Calculated properties

Crystal & Space group & observed & Method & Remark & Result \\
\hline
Fe$_8$Ga$_2$Ge & C2/m & - & DFT (r2SCAN) & - & largest atomic moment 2.73 μB; magnetisation 1.77 T; size of the spin polarisation at Fermi level 31 %; lead of parallel spins over the best other order 55 meV per magnetic atom \\
pyrochlore gadolinium zirconate & - & - & DFT (r2SCAN) & - & largest atomic moment 6.86 μB; magnetisation 0.00 T; lead of parallel spins over the best other order -2 meV per magnetic atom \\
LaOsO$_3$ & Pnma & - & DFT (r2SCAN) & the magnetic order is undecided & largest atomic moment 0.50 μB; magnetisation 0.18 T; size of the spin polarisation at Fermi level 79 %; lead of parallel spins over the best other order 1 meV per magnetic atom \\
Mn$_2$SnS$_4$ & Pnma & - & DFT (r2SCAN) & - & largest atomic moment 4.33 μB; magnetisation 0.00 T; lead of parallel spins over the best other order -60 meV per magnetic atom \\
CaV2O4 & Pnma & ordered moment 1.06 μB (for V, at 4.2 K, by neutron diffraction, on a polycrystal) & DFT (r2SCAN) & - & largest atomic moment 1.45 μB; magnetisation 0.00 T; lead of parallel spins over the best other order -25 meV per magnetic atom \\
ThFe$_2$Ge$_2$ & I4/mmm & - & DFT (r2SCAN) & - & largest atomic moment 2.61 μB; magnetisation 0.00 T; size of the spin polarisation at Fermi level 0.00 %; lead of parallel spins over the best other order -11 meV per magnetic atom \\
CoPd2F9 & P-3 & - & DFT (r2SCAN) & - & largest atomic moment 2.68 μB; magnetisation 0.32 T; lead of parallel spins over the best other order 6 meV per magnetic atom \\
Fe$_5$Co$_4$ & I4/mmm & - & DFT (r2SCAN) & - & largest atomic moment 3.02 μB; magnetisation 2.44 T; size of the spin polarisation at Fermi level 40 %; lead of parallel spins over the best other order 207 meV per magnetic atom \\